## SnWS4 (space group P-6m2)
r2SCAN+rVV10 results
remark: doubtful: the gap is so narrow that the bands may be crossed or inverted
calculated smallest direct gap: 1.302 eV

## AuK5O2I2 (space group Pbam), at 4 gigapascals
PBE0 results
calculated smallest direct gap: 4.722 eV

## tetragonal TiPbO3 (space group P4mm), +1.6% (001) biaxial strain
DFT-PBEsol results
calculated smallest direct gap: 1.869 eV

## GeSb2SeTe3, 2D sheet, uniaxially strained by +0.5% along a shortest lattice vector
DFT-PBE results
calculated smallest direct gap: 0.485 eV

## AlScY2O6 (space group P-6m2), at 6 gigapascals
GW (G0W0 from PBE) results
calculated smallest direct gap: 5.525 eV

## ordered Hf0.5Zr0.5O2 (space group Cmmm)
GW (G0W0 from PBEsol) results
calculated smallest direct gap: 5.246 eV

## wurtzite AlN (space group P6_3mc), +1.6% (10-10) biaxial strain
HSEsol results
calculated smallest direct gap: 5.654 eV
observed: unstrained AlN (2H, P63mc): band gap = 6.2 eV (300 K)

## AlGa2InO6 (space group Cm), +2% (010) biaxial strain
DFT-PBE results
calculated smallest direct gap: 1.968 eV

## β-NaS
HSE06@PBE results
calculated smallest direct gap: 2.304 eV

## CdZnSSe (space group P3m1), -1% biaxial strain in the (0001) plane
HSE06@PBE results
calculated smallest direct gap: 1.996 eV
observed: Cd0.5Zn0.5S0.5Se0.5 (wurtzite, P63mc): band gap = 2.45 eV (film, 300 K, optical transmission)

## TiHfPb2O6 (space group I4/m)
DFT-HSE06 results
calculated smallest direct gap: 3.701 eV

## 19H-SiC (space group P3m1), -2.4% biaxial strain in the (0001) plane
HSE06@PBE results
calculated smallest direct gap: 4.127 eV
observed: unstrained SiC (3C, F-43m): smallest direct gap = 6.0 eV (298 K)

## AlGaLi2O4 (space group Pc)
HSE06@PBE results
calculated smallest direct gap: 5.864 eV

## TaScCl8 (space group P2)
DFT-HSE06 results
calculated smallest direct gap: 3.241 eV

## Zn3HgS2Se2 (space group Cm)
HSE06@PBE results
calculated smallest direct gap: 1.398 eV

## hexagonal ZnTe (space group P6_3mc), uniaxial [0001] strain of -3%
HSE06@PBE results
calculated smallest direct gap: 1.977 eV
observed: ZnTe (P63mc): band gap = 2.3 eV (nanostructure, micro-photoluminescence of single nanowires at room temperature)